Calculated properties

With PBEsol, we obtain for monoclinic K3HSe2O8 (tripotassium hydrogen diselenate) (C2/m, No. 12) a volume of 15.6 Å³ per atom. As measured, K3HSe2O8 (C2/c) has a volume of 15.53 Å³/atom (diffraction).
Calculations on orthorhombic Ga2AlPAs2 (Imm2, No. 44) with r2SCAN yield a volume of 21.9 Å³ per atom.
With r2SCAN, we obtain for monoclinic Cd2HgSeTe2 (Cm, No. 8) a volume of 33.1 Å³ per atom.
Calculations on hexagonal TiRuP (P-62m, No. 189) with PBEsol yield a volume of 13.4 Å³ per atom.
With PBEsol, we obtain for monoclinic Cd4Hg2S3Te3 (Cm, No. 8) a volume of 29.4 Å³ per atom.
Calculations on tetragonal Mg5Rh4In (P4/mmm, No. 123) with PET-OMat-S (machine-learned potential) yield a volume of 16.7 Å³ per atom.
Calculations on tetragonal Pd4Pt4Sn (I4/mmm, No. 139) with r2SCAN yield a volume of 15.6 Å³ per atom.
Calculations on tetragonal Ti2Mo2Rh (I4/mmm, No. 139) with PET-OMat-S (machine-learned potential) yield a volume of 15.5 Å³ per atom.
Calculations on MgPb3S3Se (Cm) with PBEsol yield a volume of 24.4 Å³ per atom.
With PBEsol, we obtain for triclinic Al3BNAs3 (P1, No. 1) (remark: doubtful: it relaxed to a cell whose proportions differ from the given one's by over 8%) a volume of 17.2 Å³ per atom.
With PBEsol, we obtain for BaSn2O3 (C2/c) a volume of 20.3 Å³ per atom.
Calculations on orthorhombic CaMgV4O10 (Amm2, No. 38) with r2SCAN yield a volume of 13.4 Å³ per atom.
Calculations on hexagonal ScAuIn (P63/mmc, No. 194) with PET-MAD-S 1.6 (machine-learned potential) yield a volume of 20.1 Å³ per atom.
With PBEsol, we obtain for monoclinic V4CrMo4 (C2/m, No. 12) a volume of 13.8 Å³ per atom.
Calculations on monoclinic BaHfAs2 (C2/m, No. 12) with r2SCAN yield a volume of 26.6 Å³ per atom.
Calculations on BaSrSb2H2 (P1) with PET-OMat-S (machine-learned potential) yield a volume of 27.9 Å³ per atom.
With r2SCAN, we obtain for tetragonal K4Sr3CdBi4 (I-42m, No. 121) a volume of 42.9 Å³ per atom.
With PBEsol, we obtain for trigonal Bi3SbSi6S18 (P3, No. 143) a volume of 25.6 Å³ per atom.
Calculations on monoclinic InTiO2 (C2/m, No. 12) with PBEsol yield a volume of 14.3 Å³ per atom.
With HSE06, we obtain for orthorhombic Zn2SnSiN4 (Pmn21, No. 31) a volume of 11.7 Å³ per atom.
With PBEsol, we obtain for orthorhombic YTiCu5Pd (Pmm2, No. 25) a volume of 14.4 Å³ per atom.
With HSE06, we obtain for rhombohedral Ta3V3FeIr (R3, No. 146) a volume of 14.6 Å³ per atom.
Calculations on tetragonal Ag3Cu (P4/nmm, No. 129) with r2SCAN yield a volume of 15.8 Å³ per atom.
Calculations on orthorhombic AgAuCu4I4Br4 (Imm2, No. 44) with r2SCAN yield a volume of 29.6 Å³ per atom.
With r²SCAN+rVV10, we obtain for orthorhombic URuB4 (Cmmm, No. 65) a volume of 10.0 Å³ per atom.
Calculations on rhombohedral AuCu (R-3m, No. 166) with MACE-MPA-0 (machine-learned potential) yield a volume of 15.4 Å³ per atom. As measured, AuCu (P4/mmm) has a volume of 14.39 Å³/atom (diffraction).
With r2SCAN, we obtain for cubic Ta3Ga2N (P4132, No. 213) a volume of 14.2 Å³ per atom.
With rev-vdW-DF2, we obtain for monoclinic PtSnMoS6 (C2, No. 5) a volume of 20.9 Å³ per atom.
With r2SCAN, we obtain for monoclinic AuAsTe (C2/m, No. 12) a volume of 25.7 Å³ per atom.
Calculations on monoclinic Au2SiO3 (Cc, No. 9) with r2SCAN yield a volume of 14.4 Å³ per atom.
Calculations on tetragonal CrFePd2Pt4 (P4/mmm, No. 123) with MACE-MPA-0 (machine-learned potential) yield a volume of 15.0 Å³ per atom.
Calculations on tetragonal TiCuSb (I4/mmm, No. 139) with r2SCAN yield a volume of 17.2 Å³ per atom.